Crystal & Symmetry & Functional & Result & expt. \\
\hline
K3 O1 & R-3c, #167 & r²SCAN & formation energy -0.85 eV atom⁻¹ & - \\
rock-salt ScS & Fm-3m, #225 & isotropic Eliashberg theory in PBEsol & isotropic Eliashberg T$_c$ 6.0 K & superconducting temperature 4.8 K (by specific heat, on a polycrystal) \\